Simulation summary

* tetragonal LaTaNbCu2 (space group I-4m2): PBEsol DOS within ~0.2 eV of EF 1.268 states/eV per atom
* monoclinic Mg2HfZrN4 (space group P2/m): PET-OMat-S (machine-learned potential) arithmetic mean of the Voigt and Reuss shear moduli 123.7 GPa, polycrystalline Young's modulus (Hill) 300.5 GPa, VRH Poisson's ratio 0.215, polycrystalline longitudinal elastic wave velocity vl 7.094 km/s, aggregate shear-wave velocity VS 4.276 km/s, Debye temperature from elastic constants 623.9 K
* trigonal PdCuIn2 (space group P-3m1): r2SCAN DOS within ~0.4 eV of EF 0.408 states/eV per atom, highest phonon frequency at q = 0 for the cell used in the calculation 219.6 cm^-1
* wurtzite gallium mononitride: EV93 theoretical Eg 2.2 eV; vs measured: band gap = 3.5 eV (hexagonal, 0 K)
* CdZn3Se2Te2 (space group R3m), +0.75% uniaxial strain along [11-20]: HSE06 minimum optical phonon frequency ω_min at the Γ point (imaginary modes negative) 30.52 cm^-1
* tetragonal ScPd5P (space group P4/mmm): LDA DOS within ~0.2 eV of EF 0.258 states/eV per atom
* tetragonal elemental fluorine (space group I4/m), pressurized to 0.5 GPa: r2SCAN+D3(BJ) crystallographic density Dx 2.146 g/cc; vs measured: F2 (solid) at ambient pressure: density = 1.9 g/cm³
* orthorhombic Ti3Ir2CuGa2Al (space group Amm2): r2SCAN+SOC V/N 15 Å³ per atom
* orthorhombic Cd2HgS2Se (space group Imm2): PBEsol (remark: doubtful: the gap is so narrow that the bands may be inverted) electron effective mass m* 0.04 m_e
* orthorhombic TaVNi6 (space group Cmmm), +3% uniaxial deformation along [100]: PET-OMAD-S (machine-learned potential) V/N 12 Å³ per atom
* tetragonal GaAl2P3 (space group I-4m2), pressurized to 0.5 GPa: PBEsol minimum optical phonon frequency ω_min at the Γ point (imaginary modes negative) 106.4 cm^-1, directionally averaged lattice thermal conductivity κL at room temperature 39.58 W/(m·K), lattice thermal conductivity κ⊥ (normal to c) at room temperature 44.03 W/(m·K), direction-averaged lattice contribution to the thermal conductivity at room temperature with every element isotopically pure 40.39 W/(m·K)
* ilmenite-type cadmium metastannate, +1.5% uniaxial deformation along [11-20], cell otherwise fixed: evGW0@r2SCAN theoretical Eg (direct) 2.629 eV; vs measured: unstrained CdSnO3 (ilmenite, R-3): band gap = 3.07 eV
* triclinic MgZnSn2P3Sb (space group P1): r2SCAN E_f -0.3 eV atom⁻¹
* monoclinic yttrium pentaphosphide (space group P21/m), +1.6% uniaxial deformation along [010], cell otherwise fixed: HSE06 minimum optical phonon frequency ω_min at the Γ point (imaginary modes negative) 104.3 cm^-1
* tetragonal ScPdGa5 (space group P4/mmm): HSE06 minimum optical phonon frequency ω_min at the Γ point (imaginary modes negative) 91.57 cm^-1
* Ag3BiSe4 (space group C2/m): PET-OMAD-S (machine-learned potential) E_f -0.1 eV atom⁻¹
* TaPt (space group P4/mmm): PBEsol minimum optical phonon frequency ω_min at the Γ point (imaginary modes negative) 119.2 cm^-1
* tetragonal Ca2AuAg (space group P4/mmm): r2SCAN ρλ perpendicular to the c-axis 9.489 10⁻¹⁶ Ω m², ρλ along the c-axis 9.632 10⁻¹⁶ Ω m²
* monoclinic HfZr2S6 (space group C2/m): r2SCAN+D3(BJ)-ATM hole effective mass (harmonic mean over directions) 0.696 m_e
* tetragonal Ag3SbTe4 (space group I-42m): MACE-MPA-0 (machine-learned potential) bulk modulus K 35 GPa
* tetragonal GeSi7C8 (space group P-4m2): optB88-vdW (remark: doubtful: it includes the strain energy of another functional's geometry) E_f -0.2 eV atom⁻¹
* trigonal HfSnS4 (space group P3m1), +1.5% biaxial strain parallel to (0001): MACE-MPA-0+D3(BJ) (machine-learned potential) strain energy per atom 5.395 meV atom⁻¹, mean in-plane stress (negative in compression) 2.553 GPa
* hexagonal digallium trisulfide (space group P61), biaxially strained by +2% in the (0001) plane, cell otherwise fixed: GW (G0W0@PBEsol) theoretical Eg (direct) 3.015 eV; vs measured: unstrained Ga2S3 (Cc): band gap = 3.2 eV
* rhombohedral magnesium telluride (space group R3m), -0.5% biaxial strain parallel to (0001): r2SCAN V/N 34 Å³ per atom; vs measured: unstrained MgTe (P63mc): volume = 32.42 Å³/atom (diffraction)